DFT results

Q: What does r2SCAN give for a two-dimensional crystal of GeSb2STe3 (in-plane uniaxial ε = -1.5%, ⊥ shortest lattice translation)?
A: The energy relative to the unstrained cell is 1.040 meV/atom and the uniaxial stress, positive in tension is -1.111 N/m.

In experiments on MoN (P63mc), the volume is 10.01 Å³/atom (diffraction).
Task: estimate the optB88-vdW result for WC-type MoN.
Answer: volume 10.3 Å³ per atom

Task: estimate the PBEsol result for In2PAs (P-4m2) (at 2 GPa) (remark: without LO-TO splitting).
Answer: highest zone-center phonon 312 cm⁻¹

Experimentally, unstrained Zn2NCl (Pna21) has a band gap of 3.21 eV.
Q: What does r²SCAN+rVV10 give for rhombohedral Zn2NCl (#160) (biaxially strained by -1% in the (0001) plane)?
A: The theoretical smallest direct gap is 0.242 eV.

Q: What does PBE+D3(BJ) give for monoclinic Li2TeO3 (#15) (biaxially strained by -3.6% in the (001) plane)?
A: The longest distance from Li to its first shell of neighbours is 1.975 Å and the strain normal to the (001) plane is 2.934 %.

Task: estimate the PBEsol result for orthorhombic CdHgPBr (#25) (+0.5% [010] uniaxial strain).
Answer: energy relative to the unstrained cell 0.181 meV/atom and uniaxial stress, positive in tension 0.432 GPa

Q: What does PET-OMAD-S (machine-learned potential) give for PbSi3C3Sn (Pmm2)?
A: The bulk modulus is 122 GPa.

Task: estimate the PBE result for cubic Rb2AuInI6 (#225).
Answer: lattice constant a 11.92 Å, density 4.880 g/cm³ and mean distance to the nearest neighbour 3.208 Å

Task: estimate the LDA result for LaYSc2O6 (P-3m1) (+0.75% biaxial strain in the (0001) plane).
Answer: strain normal to the (0001) plane -0.816 %

Task: estimate the PBEsol result for orthorhombic CaMgAsI (#25).
Answer: volume 35.8 Å³ per atom

Q: What does PBE+D3(BJ) give for cubic S (#221) (remark: doubtful)?
A: The mean Fermi velocity is 15.06 10⁵ m/s.

Q: What does PBEsol give for cubic Li3Ge (#225)?
A: The elastic constant C44 is 46.12 GPa and the Poisson's ratio (Hill average) is 0.205.

Task: estimate the PBE+D3(BJ) result for monoclinic MgZnO2 (#8) (Cm ordering, 56% unlike pairs) (remark: doubtful: it includes the strain energy of another functional's geometry).
Answer: formation energy -2.07 eV per atom

Task: estimate the r2SCAN result for In2AlGaO6 (R3) (+2.4% biaxial strain in the (0001) plane).
Answer: energy relative to the unstrained cell 16.14 meV/atom and mean in-plane stress, positive in tension 9.718 GPa

Task: estimate the PBEsol result for rhombohedral CrNbN2 (#166).
Answer: formation energy -0.83 eV per atom

Q: What does PBE give for hexagonal PdCo2RuGe2 (#187) (under 20 GPa)?
A: The volume is 12.3 Å³ per atom.

Task: estimate the HSE03 result for a two-dimensional crystal of HgSnCl4.
Answer: theoretical smallest direct gap 2.953 eV

Task: estimate the PBE result for a two-dimensional crystal of Hf4S3Te3Se2 (isotropic in-plane strain of -2%) (remark: doubtful).
Answer: work function 4.99 eV

Task: estimate the r2SCAN result for tetragonal V8CP (#123) (under 6 GPa).
Answer: density of states within about 0.2 eV of the Fermi level 1.091 states/eV per atom

Q: What does PBEsol give for RuRhAl2 (P2/m)?
A: The volume is 13.1 Å³ per atom.

Q: What does PET-OMAD-S (machine-learned potential) give for WMoN2 (Imm2)?
A: The volume is 10.0 Å³ per atom.

Q: What does rVV10 give for orthorhombic Pb2ZrTiO6 (#25)?
A: The theoretical smallest direct gap is 2.375 eV.

Q: What does PET-OMAD-S+D3(BJ) (machine-learned potential) give for ZnSiN2 (R-3m)?
A: The formation energy is -0.64 eV per atom.

Experimentally, Li6NBr3 (Fm-3m) has a volume of 17.59 Å³/atom (diffraction).
Q: What does SevenNet-l3i5+D3(BJ) (machine-learned potential) give for tetragonal Li6NBr3 (#87) (input geometry with Cm symmetry)?
A: The volume is 16.6 Å³ per atom.

Task: estimate the SCAN result for Na4BN2Cl (P4/mmm) (on the lattice of Cu4BN2Cl).
Answer: theoretical smallest direct gap 0.544 eV

Q: What does PBE give for rhombohedral Sn4S7Se (#160) (+2% [0001] uniaxial strain)?
A: The volume is 25.2 Å³ per atom.

Task: estimate the PBEsol result for rhombohedral SrAl2HfO6 (#155) (under 1.5 GPa).
Answer: lattice constant a 5.241 Å, lattice constant c 12.68 Å, density 6.870 g/cm³, mean distance to the nearest neighbour 1.948 Å, shortest distance from O to its first shell of neighbours 1.848 Å and longest distance from O to its first shell of neighbours 2.049 Å

Task: estimate the PET-MAD-S 1.6 (machine-learned potential) result for trigonal NiZnGa2 (#164) (under 4 GPa).
Answer: volume 15.3 Å³ per atom

Task: estimate the r2SCAN result for trigonal YGaN2 (#156) (biaxially strained by -1.2% in the (0001) plane).
Answer: mean electronic relative permittivity 6.486

Q: What does TPSS give for rhombohedral Li2SnMoO6 (#148)?
A: The electron effective mass is 1.11 electron masses.

Task: estimate the revPBE result for delta-WN (P-6m2) (+1.6% biaxial strain in the (0001) plane).
Answer: density of states within about 0.2 eV of the Fermi level 0.507 states/eV per atom and mean Fermi velocity 7.024 10⁵ m/s

Task: estimate the PET-MAD-S 1.6+D3(BJ) (machine-learned potential) result for zinc-blende SnSi.
Answer: volume 27.0 Å³ per atom